DFT results

crystal & space group & system & experiment & theory & remark & result \\
\hline
Cu4ICl3 & P-43m & -3% biaxial strain in the (111) plane, other dimensions held & - & r2SCAN & - & hole mass (harmonic mean over directions) 0.812 m_e; energy relative to the unstrained cell 15.70 meV/atom; mean in-plane stress, positive in tension -3.711 GPa \\
Nb2Si3C3Sn2 & R3m & - & - & LDA & - & density of states within about 0.2 eV of the Fermi level 0.572 states/eV per atom \\
TiAl3-type TaGa$_3$ & - & - & volume 16.05 Å³/atom (diffraction) & PET-OMAD-S (machine-learned potential) & - & volume 15.4 Å³/atom \\
tetragonal CuCoAl$_2$ & I4/mmm, tetragonal & - & - & revPBE & - & volume 12.7 Å³/atom \\
orthorhombic CoNi$_2$B$_3$ & Amm2, orthorhombic & - & - & r2SCAN & - & formation energy -0.26 eV/atom \\
orthorhombic FeCoNi$_2$B$_2$ & Fmm2, orthorhombic & - & - & PBEsol & - & longest distance from Co to its first shell of neighbours 2.662 Å \\
HfPtS4 & P2/m & - & - & HSE06 & - & computed band gap 1.32 eV \\
Heusler TiFe$_2$Sn & - & (001) in-plane biaxial strain of +1% & - & LAK & - & energy relative to the unstrained cell 3.633 meV/atom; mean in-plane stress, positive in tension 4.185 GPa \\
NiAs-type MnSe & P63/mmc & +2% biaxial strain in the (0001) plane & - & PET-OMat-S (machine-learned potential) & - & energy relative to the unstrained cell 4.507 meV/atom; mean in-plane stress, positive in tension 1.802 GPa \\
GeSi4C5 & I-4m2 & +2.4% biaxial strain in the (001) plane, other dimensions held & - & PBE & - & mean electron effective mass 0.34 m_e \\
trigonal TaMo$_2$N$_3$ & P$\bar{3}$m1, trigonal & (10$\bar{1}$0) in-plane biaxial strain of +1.5% & - & PET-OMat-S (machine-learned potential) & - & volume 10.5 Å³/atom \\
HfZr2O6 & C2 & -1.2% uniaxial strain along [100] & - & r²SCAN+rVV10 & - & mean electron effective mass 0.62 m_e \\
trigonal In$_3$Ga$_3$P$_5$As & P3m1, trigonal & - & - & PET-MAD-S 1.6 (machine-learned potential) & - & bulk modulus 69 GPa \\
Mn6ZnGeC2 & P4/mmm & - & - & PBEsol & - & net magnetic moment 0.86 μB/atom \\
cubic ordered Cd$_{0.25}$Zn$_{0.75}$Se & P$\bar{4}$3m, cubic & (001) in-plane biaxial strain of -0.8% & - & PBEsol & - & volume 23.6 Å³/atom \\
monoclinic ordered Ga$_{0.5}$Al$_{0.5}$N & Cm, monoclinic & - & - & HSE06@PBE & - & computed band gap 4.05 eV \\
rhombohedral ordered Mg$_{0.5}$Zn$_{0.5}$SnO$_3$ & R3, rhombohedral & - & - & SevenNet-0 (machine-learned potential) & - & lowest optical phonon at the zone centre (negative if imaginary) 117.3 cm⁻¹ \\
CdHgSe2 & P3m1 & - & - & PBEsol & - & lattice constant a 4.329 Å; lattice constant c 7.062 Å; density 6.822 g/cm³; mean distance to the nearest neighbour 2.647 Å; shortest distance from Hg to another atom 2.656 Å \\
trigonal ordered Mg$_{0.5}$Zn$_{1.5}$BeSe$_3$ & P31m, trigonal & - & - & HSE06 & - & computed smallest direct gap 3.443 eV \\
CSi7 & P3m1 & - & - & WC & - & density of states within about 0.2 eV of the Fermi level 0.101 states/eV per atom \\
ZrTiCu2 & Cm & +0.5% uniaxial strain along [001] & - & PBEsol & - & net magnetic moment 0.00 μB/atom \\
trigonal ordered Ga$_{0.5}$Al$_{0.5}$As & P3m1, trigonal & (0001) biaxial strain, ε$_∥$ = +3.6%, ε$_⊥$ = 0 & - & HSE06@PBE & - & computed band gap 1.19 eV \\
Mn3Zn5O8 & Cm & - & - & PBE+U & - & lattice constant a 11.54 Å; lattice constant b 6.698 Å; lattice constant c 5.389 Å; β of the conventional cell 90.10 ° \\
Ta3Sb2 & R-3m & on the lattice of V3Sb2 & - & PBE & - & density of states within about 0.2 eV of the Fermi level 0.597 states/eV per atom \\
hexagonal Ca$_3$TiCAs$_2$ & P$\bar{6}$m2, hexagonal & at 2 GPa & - & optB88-vdW & not the ground state & net magnetic moment 0.17 μB/atom \\
rhombohedral ScBi$_2$SbSe$_6$ & R3m, rhombohedral & - & - & LDA & - & volume 25.8 Å³/atom \\
trigonal Cu$_2$AuCl$_3$ & P$\bar{3}$m1, trigonal & - & - & PBE & doubtful: it includes the strain energy of another functional's geometry & formation energy -0.09 eV/atom \\
In3NAs2 & Imm2 & +1% biaxial strain in the (001) plane & - & PBEsol & - & longest distance from As to its first shell of neighbours 2.650 Å; strain normal to the (001) plane -1.313 % \\
La4PO4Cl & C2/m & - & - & PBE & - & computed band gap 0.97 eV \\
rhombohedral BiRuFe$_2$O$_6$ & R3, rhombohedral & - & - & MACE-MPA-0 (machine-learned potential) & - & lowest optical phonon at the zone centre (negative if imaginary) 101.2 cm⁻¹ \\
Ga3AsSb2 & Imm2 & - & - & MACE-MPA-0 (machine-learned potential) & - & volume 27.7 Å³/atom \\
hexagonal close-packed Ni & - & - & Ni (Fm-3m): shear modulus 76 GPa (electroformed), Young's modulus 207 GPa (bulk), Poisson's ratio 0.3 (annealed), longitudinal speed of sound 6040 m/s (298 K), transverse speed of sound 2.988 km/s (polycrystal, ultrasonic) & EAM (force field) & - & shear modulus (Hill average) 69.14 GPa; Young's modulus (Hill average) 181.0 GPa; energy relative to the fcc structure 22.13 meV/atom; Poisson's ratio (Hill average) 0.309; longitudinal speed of sound in a polycrystal 5.300 km/s; transverse speed of sound in a polycrystal 2.787 km/s \\